Calculated properties

formula  space group  case  theory  calculated electronic band gap [eV]  experiment
La4SbTe3  Cmmm, orthorhombic  -  DFT-r2SCAN  0.00  -
Rb2K2ZnP2  R-3m  +2.4% uniaxial strain along [1-100]  TASK  2.83  -
Fe2CoNiB4  Cm, monoclinic  -  PBEsol+DMFT  0.00  -
BaNb2O6 (barium metaniobate)  Pmma, orthorhombic  biaxially strained by +1.2% in the (001) plane  B3LYP  3.55  unstrained BaNb2O6 (C2221): band gap 3.77 eV (powder, diffuse reflectance)
NaIF  I4/mmm  -  DFT-HSE06  1.21  -
Cs2PdF3Cl  Amm2, orthorhombic  -  DFT-PBEsol  1.77  -
CuAlSiO4  I-4  -  DFT (LDA)  0.88  -
TiCo7  Fm-3m, cubic  biaxially strained by -0.75% in the (001) plane  PBEsol+DMFT  0.00  -